Computed values

r2SCAN predicts that ScInIrO6 in P-31c, no. 163 (remark: without LO-TO splitting) has a highest-frequency Γ mode without LO–TO splitting of 723 cm⁻¹.
r2SCAN gives La2O2Se in P-3m1, no. 164 (remark: without LO-TO splitting) a highest-frequency Γ mode without LO–TO splitting of 390 cm⁻¹.
r2SCAN+rVV10 gives AgScP2Se6 in P-31c, no. 163 (remark: without LO-TO splitting) a highest-frequency Γ mode without LO–TO splitting of 484 cm⁻¹.
r2SCAN+U predicts that Ca2CoTiO6 in P21/c, no. 14 (remark: without LO-TO splitting) has a highest-frequency Γ mode without LO–TO splitting of 778 cm⁻¹.
r2SCAN gives La7Rh3 in P63mc, no. 186 (remark: without LO-TO splitting) a highest-frequency Γ mode without LO–TO splitting of 132 cm⁻¹.
r2SCAN+rVV10 gives Ba2Cd2Sb3 in C2/m, no. 12 (remark: without LO-TO splitting) a highest-frequency Γ mode without LO–TO splitting of 177 cm⁻¹.
r2SCAN predicts that EuZn2Ge2 in P4/nmm, no. 129 (remark: without LO-TO splitting) has a highest-frequency Γ mode without LO–TO splitting of 244 cm⁻¹.
r2SCAN+rVV10 gives MnTe in F-43m (remark: without LO-TO splitting) a highest-frequency Γ mode without LO–TO splitting of 191 cm⁻¹. In the lab, MnTe (F-43m) shows a highest zone-centre phonon of 190 cm⁻¹ (film, 17 K, Raman scattering).
r2SCAN gives Sr2Cu2ZnO2S2 in I4/mmm, no. 139 (remark: without LO-TO splitting) a highest-frequency Γ mode without LO–TO splitting of 548 cm⁻¹.
r2SCAN+U predicts that Mg7Mn5O12 in P3m1 (remark: without LO-TO splitting) has a highest-frequency Γ mode without LO–TO splitting of 676 cm⁻¹.
r2SCAN+rVV10 gives AgGaTe2 in R3m, no. 160 (remark: without LO-TO splitting) a highest-frequency Γ mode without LO–TO splitting of 225 cm⁻¹.
r2SCAN+U predicts that barium hexaferrite (BaFe12O19) (remark: has imaginary modes; without LO-TO splitting) has a highest-frequency Γ mode without LO–TO splitting of 717 cm⁻¹. In the lab, BaFe12O19 (M-type hexaferrite (magnetoplumbite), P63/mmc) shows a highest zone-centre phonon of 720 cm⁻¹ (film, Raman scattering).
r2SCAN gives BaSr4Au2O8 in I4/mmm, no. 139 (remark: without LO-TO splitting) a highest-frequency Γ mode without LO–TO splitting of 602 cm⁻¹.
r2SCAN predicts that η-carbide Mo4Co2C (remark: without LO-TO splitting) has a highest-frequency Γ mode without LO–TO splitting of 665 cm⁻¹.
r2SCAN+U+rVV10 predicts that (NH4)2VOF4 in Pna21, no. 33 (remark: without LO-TO splitting) has a highest-frequency Γ mode without LO–TO splitting of 3456 cm⁻¹.
r2SCAN gives ilmenite-type CaSnO3 (remark: without LO-TO splitting) a highest-frequency Γ mode without LO–TO splitting of 624 cm⁻¹.
r2SCAN gives Na2Se2O7 in P-1, no. 2 (remark: without LO-TO splitting) a highest-frequency Γ mode without LO–TO splitting of 973 cm⁻¹.
r2SCAN predicts that Ca2Zn2As3 in C2/m (remark: without LO-TO splitting) has a highest-frequency Γ mode without LO–TO splitting of 254 cm⁻¹.
r2SCAN gives KLaFe(CN)6 in P-31c, no. 163 (remark: without LO-TO splitting) a highest-frequency Γ mode without LO–TO splitting of 2162 cm⁻¹.
r2SCAN gives KTeOF3 in P42/n (remark: without LO-TO splitting) a highest-frequency Γ mode without LO–TO splitting of 708 cm⁻¹.
r2SCAN+U predicts that WO(PO4) in P212121 (remark: without LO-TO splitting) has a highest-frequency Γ mode without LO–TO splitting of 1242 cm⁻¹.
r2SCAN+rVV10 gives SnAsSe3 in P63mc, no. 186 (remark: has imaginary modes; without LO-TO splitting) a highest-frequency Γ mode without LO–TO splitting of 227 cm⁻¹.
r2SCAN gives Zn2GaO2N in Cmc21 (remark: without LO-TO splitting) a highest-frequency Γ mode without LO–TO splitting of 721 cm⁻¹.
r2SCAN+rVV10 gives C8H4O4Sn in C2, no. 5 (remark: without LO-TO splitting) a highest-frequency Γ mode without LO–TO splitting of 3208 cm⁻¹.